Computed values

δ-WC was studied in GGA-PBEsol, where its electrical resistivity due to phonon scattering at 300 K along the least resistive direction equals 10.95 uOhm cm, its ρ_max/ρ_min over crystal directions equals 1.02 and its ρ(300 K) for 8 nm × 8 nm wire equals 32.9 uOhm cm.
RuBr2F in Immm was studied in r²SCAN+rVV10 (remark: the magnetic order is undecided), where its magnetization M equals 0.25 μ_B/atom.
Pt2Ta in Immm was studied in r²SCAN+rVV10, where its crystallographic density Dx equals 20.22 g/cm³, its formation energy ΔEcp relative to the most competing phases equals 11 meV per atom, its E_coh equals 7.67 eV/atom and its DOS(EF) equals 0.49 per eV per atom.
ScS in P-6m2 was studied in r²SCAN, where its magnetization M equals 0.43 μ_B/atom.
IrZr2 in I4/mcm was studied in LDA, where its atomic volume equals 19.2 Å³ per atom.
C14 Al2Hf was studied in r²SCAN, where its crystallographic density Dx equals 7.53 g/cm³, its formation energy ΔEcp relative to the most competing phases equals -50 meV per atom, its E_coh equals 5.03 eV/atom and its DOS(EF) equals 0.28 per eV per atom. As measured, it has a density of 7.532 g/cm³ (X-ray).
SnGeTe2 in Cm was studied in a fit to the RPA's screening (on r²SCAN's bands), where its inverse screening length μ equals 1.19 Å⁻¹.
BiSBr in Pmmn was studied in HSE06+D3, where its atomic volume equals 29.1 Å³ per atom. In the lab, BiSBr (Pnma) shows a volume of 26.00 Å³/atom (diffraction).
Within HSE06+D3, InTlI2 in Fm-3m is found to have a calculated electronic band gap of 1.46 eV.
Within HSE06, Ga2Sb2Te5 in R3m is found to have a calculated electronic band gap of 0.62 eV.
NiLi2Sb in F-43m was studied in r²SCAN, with a core hole, where its mean EB(Ni 2p3/2) with the core hole included equals 851.93 eV and its ΔEB of Ni 2p3/2 (max − min over sites) equals 0.00 eV.
Within HSE06, Ba2SnI6 in P-3 is found to have a calculated electronic band gap of 2.80 eV.